Simulation summary

CHGNet 0.3.0 (machine-learned potential) gives CrHfO2 (space group P321, no. 150) a frequency of the lowest Γ-point optical mode (negative values denote imaginary frequencies) of -152.2 1/cm.
LAK predicts that ScNbO4 (space group Cmmm) (remark: doubtful: it includes the strain energy of another functional's geometry) has an E_f of -3.30 eV/atom.
PBE+D3(BJ) gives BiSbTe3 (space group Cm, no. 8) an a of 15.39 Å, a cell length b of 4.276 Å, a c-axis lattice parameter of 9.673 Å, a density ρ of 7.465 g/cm^3, a mean NN distance of 2.943 Å and a conventional unit cell angle β of 94.16 °.
PET-OMAD-S (machine-learned potential) gives ZnTeO4 (space group F-43m, no. 216) an elastic stiffness coefficient c11 of 63.99 GPa, an elastic stiffness coefficient c12 of 60.81 GPa and an elastic stiffness coefficient c44 of -2.67 GPa.
PET-OMat-S (machine-learned potential) predicts that Ga4N2PAs (space group Pm) (+1.6% biaxial strain in the (010) plane) has a total energy per atom referenced to zero strain of 4.643 meV per atom and a mean in-plane normal stress in the tension-positive convention of 2.664 GPa.
r2SCAN gives PdAu3 (space group I4/mmm) (-1.5% uniaxial strain along [001]) an atomic volume of 16.9 Å^3/atom.
r2SCAN+D3(BJ) predicts that AlGa4NAs4 (space group I-4m2, no. 119) has a calculated VBM–CBM gap of 0.65 eV.
rev-vdW-DF2 gives Cu3PSb (space group P-6m2, no. 187) (remark: doubtful: it includes the strain energy of another functional's geometry) an E_f of 0.21 eV/atom.
PBEsol predicts that lanthanum gallate (space group Pm-3m, no. 221) has a bulk modulus of 195 GPa. In experiments on LaGaO3 (Pnma), the bulk modulus is 172 GPa (isothermal equation of state from diffraction to 2.2 GPa).
r2SCAN predicts that BaSrPb2O6 (space group P4mm) has an atomic volume of 15.6 Å^3/atom.
PBEsol predicts that LiNbO3-type magnesium titanate has a frequency of the lowest Γ-point optical mode (negative values denote imaginary frequencies) of 239.4 1/cm.
PBEsol predicts that pyrochlore ytterbium titanate (+4.5% biaxial strain in the (001) plane) has a density ρ of 7.053 g/cm^3, a mean NN distance of 2.035 Å, a shortest Ti nearest-neighbour distance of 1.967 Å, a first-shell Ti bond distance (max.) of 1.997 Å and a lattice strain perpendicular to the (001) planes of -2.861 %. In experiments on unstrained Yb2Ti2O7 (Fd-3m), the density is 7310 kg/m³.
LDA predicts that Ni2FeGe (space group P4/mmm, no. 123) (+1% biaxial strain in the (001) plane) (remark: not the ground state) has a DOS near EF (about ±0.2 eV) of 0.858 states/eV per atom, a Fermi velocity averaged over the Fermi surface of 1.905 10⁵ m/s, an electron spin polarization in an energy window around EF of -68.06 % and a maximum local spin moment of 2.080 μB.
PBE predicts that a freestanding sheet of MoCoS2Se2 (+3% uniaxial strain in its plane, at right angles to a shortest lattice vector, other dimensions held) has a magnetic moment per atom of 0.16 μB/atom.
PBE+D3 predicts that ordered CuAl0.5Ga0.5S2 (space group I-4, no. 82) (-1% biaxial strain in the (001) plane) has a harmonic mean of the directional hole effective masses of 0.528 m_e.
r2SCAN gives MgNi2O3 (space group P-3m1) (-3% biaxial strain in the (0001) plane) (remark: doubtful) a harmonic mean of the directional hole effective masses of 1.296 m_e.
PBEsol predicts that CuNi2Ru (space group Cmmm, no. 65) has a DOS near EF (about ±0.2 eV) of 1.372 states/eV per atom and a Fermi velocity averaged over the Fermi surface of 2.422 10⁵ m/s.
PET-OMAD-S (machine-learned potential) predicts that Ti2PbSrO6 (space group I-42m, no. 121) (+1% biaxial strain in the (001) plane, other dimensions held) has a total energy per atom referenced to zero strain of 2.679 meV per atom and a mean in-plane normal stress in the tension-positive convention of 3.639 GPa.
PBE gives ordered Cs0.5Rb0.5MgCl3 (space group P-6m2, no. 187) an atomic volume of 29.1 Å^3/atom.
PBEsol gives α-sodium disulfide (space group P-62m, no. 189) an atomic volume of 21.9 Å^3/atom. Experimentally, NaS (R-3m) has a volume of 26.23 Å³/atom (diffraction).
r2SCAN gives Ti8CN7 (space group Cmmm) (+1% biaxial strain in the (001) plane) an a of 6.070 Å, a cell length b of 12.15 Å, a c-axis lattice parameter of 4.232 Å, a density ρ of 5.247 g/cm^3, a mean NN distance of 2.116 Å and a shortest Ti nearest-neighbour distance of 2.116 Å.
PET-OMAD-S (machine-learned potential) predicts that ordered Sn0.2Si0.8C (space group P3m1, no. 156) has an elastic stiffness coefficient c44 of 117.6 GPa.
r2SCAN+D3(BJ) predicts that ordered In0.75Ga0.25Se0.75S0.25 (space group P3m1, no. 156) (remark: without LO-TO splitting) has a maximum zone-center phonon frequency (no LO-TO splitting) of 279 1/cm.
TASK predicts that cubic CsGeI3 (space group Pm-3m) has a harmonic mean of the directional hole effective masses of 0.054 m_e.
SevenNet-0 (machine-learned potential) predicts that InSc2YN4 (space group I4/mmm, no. 139) (-0.8% uniaxial strain along [110]) has an atomic volume of 12.8 Å^3/atom.
LDA gives wurtzite cadmium selenide (-1% uniaxial strain along [0001]) a total energy per atom referenced to zero strain of 0.590 meV per atom and a uniaxial stress σ (positive in tension) of -0.638 GPa.
PBE+U predicts that ordered Hf0.5Ti0.5O2 (space group I-4m2, no. 119) (+1% biaxial strain in the (001) plane) has an atomic volume of 13.3 Å^3/atom.
PBEsol predicts that CoMgGeO4 (space group Imma, no. 74) (remark: doubtful) has a harmonic mean of the directional hole effective masses of 3.586 m_e.
PBEsol gives V2WNbO8 (space group Cmm2, no. 35) (+1.2% biaxial strain in the (100) plane) an atomic volume of 10.7 Å^3/atom.
r2SCAN gives NbVSiN (space group R3m, no. 160) (at 1.5 GPa) a DOS near EF (about ±0.2 eV) of 0.899 states/eV per atom and a Fermi velocity averaged over the Fermi surface of 3.070 10⁵ m/s.
PBE+D3(BJ) predicts that PtHfSe4 (space group P2/m, no. 10) (at 2 GPa) has an a of 5.715 Å, a cell length b of 3.722 Å, a c-axis lattice parameter of 6.025 Å, a density ρ of 8.944 g/cm^3, a mean NN distance of 2.569 Å and a shortest Pt nearest-neighbour distance of 2.536 Å.
rSCAN gives ordered Zr0.25Ti0.75Si0.75Ge0.25 (space group Pm, no. 6) (+3.6% biaxial strain in the (001) plane) a DOS near EF (about ±0.2 eV) of 0.380 states/eV per atom.